{"formula": "ZnY2Pd3", "sg": "No. 123", "case": "+1% biaxial strain in the (001) plane", "xc": "SG4", "remark": "doubtful: the k-mesh, or the interpolation on it, may be too coarse", "average DOS within approximately ±0.2 eV of the Fermi level [states/eV per atom]": 0.499, "strain energy [meV/atom]": 1.691, "average in-plane stress (tensile positive) [GPa]": 1.700}
{"formula": "Ti2Nb2C3", "sg": "C2/m", "xc": "PET-MAD-S 1.6 (machine-learned potential)", "G_Hill [GPa]": 138.8, "Young's modulus (Voigt–Reuss–Hill average) [GPa]": 333.4, "Poisson's ratio (Hill)": 0.201, "longitudinal acoustic velocity (polycrystalline average) [km/s]": 7.684, "transverse acoustic velocity vT in polycrystalline form [km/s]": 4.700, "elastic-constant Debye temperature TD [K]": 675.0}
{"formula": "NaAgI6", "sg": "No. 2", "case": "+1.5% biaxial strain in the (001) plane", "xc": "r²SCAN", "strain energy [meV/atom]": 0.797, "average in-plane stress (tensile positive) [GPa]": 0.187}
{"formula": "SnPtS4", "sg": "No. 115", "case": "+2% uniaxial strain along [001]", "xc": "HSE06", "theoretical E_gap [eV]": 2.29}
{"formula": "Fe14AlGe", "sg": "No. 65", "xc": "GAM", "net spin moment [μB per atom]": 2.19}
{"formula": "stillwellite-type PbBPO5", "case": "-1.2% biaxial strain in the (10-10) plane", "xc": "r²SCAN", "cell volume per atom [Å³/atom]": 11.7, "observed": "unstrained PbBPO5 (P3121): volume 11.55 Å³/atom (diffraction)"}
{"formula": "LaScAl2O6", "sg": "No. 123", "case": "+2.25% shear strain between [100] and [001]", "xc": "SevenNet-0 (machine-learned potential)", "strain energy [meV/atom]": 1.641, "stress in shear [GPa]": 2.251}
{"formula": "Ag2HfS2Se", "sg": "No. 12", "case": "+1% uniaxial strain along [010]", "xc": "PBEsol", "reciprocal of the direction-averaged inverse hole effective mass [mₑ]": 0.573, "strain energy [meV/atom]": 0.381, "stress along the uniaxial loading direction (positive for tension) [GPa]": 0.594}